Calculated properties

At the HSE06 level, Y2NF3 (P4_2/mcm, tetragonal) shows a theoretical smallest direct gap of 4.01 eV.
According to HSE06, BiRuO4 (P1, triclinic) has a theoretical smallest direct gap of 1.84 eV, a crystallographic density D_x of 8.25 g/cm^3 and a formation energy ΔE_cp relative to the most competing phases of 18 meV/atom.
According to HSE06, CsBC2O6 (I-42d, tetragonal) has a theoretical smallest direct gap of 7.26 eV.
According to r2SCAN+U, BaNiTiO4 (P1, triclinic) has a theoretical smallest direct gap of 1.90 eV.
According to HSE06, FeMoO4 (I4_1md, tetragonal) has a theoretical smallest direct gap of 1.61 eV, a crystallographic density D_x of 5.53 g/cm^3 and a formation energy ΔE_cp relative to the most competing phases of 91 meV/atom. Measurements on FeMoO4 (β (MnMoO4 type, monoclinic), C2/m) find a density of 4.368 g/cm³ (X-ray density).
According to HSE06, RbSbO3 (Pn-3) has a theoretical smallest direct gap of 3.62 eV.
At the r2SCANh level, α-Fe2O3 (R-3c) shows a theoretical smallest direct gap of 2.88 eV and a crystallographic density D_x of 5.32 g/cm^3. When it is measured, the smallest direct gap is 2.58 eV (corundum, photoelectrochemical spectral response) and the density is 5.3 g/cm³ (haematite (α)).
At the HSEsol level, BaSrHfTiO6 (F-43m, cubic) shows a theoretical smallest direct gap of 4.08 eV, a theoretical band-gap energy (incl. SOC) of 4.05 eV, a crystallographic density D_x of 7.06 g/cm^3 and a formation energy ΔE_cp relative to the most competing phases of 30 meV/atom.
According to r2SCAN, Rb2RuO4 (P21/c) has a theoretical smallest direct gap of 1.38 eV.
At the HSE06 level, MgB2C3 (C2/c) shows a theoretical smallest direct gap of 1.57 eV.
According to HSE06, Cr2O3 (R-3c) has a theoretical smallest direct gap of 4.59 eV and a crystallographic density D_x of 5.25 g/cm^3. When it is measured, the density is 5.21 g/cm³ (specific gravity). When Cr2O3 (corundum, R-3c) is measured, the smallest direct gap is 3.2 eV (film, 300 K, UV-Vis-IR absorption).
At the r2SCAN+rVV10 level, Co2Al2S5 (Pc) shows a theoretical smallest direct gap of 0.79 eV.
According to r2SCAN, Sr3ZrO5 (P1, triclinic) has a theoretical smallest direct gap of 4.02 eV.
According to r2SCAN+rVV10, XeBr2 (Pmma, orthorhombic) has a theoretical smallest direct gap of 1.66 eV.
According to r2SCANh, Cs3RuO2 (P42/mnm) has a theoretical smallest direct gap of 1.46 eV and a crystallographic density D_x of 4.97 g/cm^3.
At the SCAN level, rhombohedral B4C shows a theoretical smallest direct gap of 1.93 eV. Measurements on it find a band gap of 2.0 eV (icosahedral).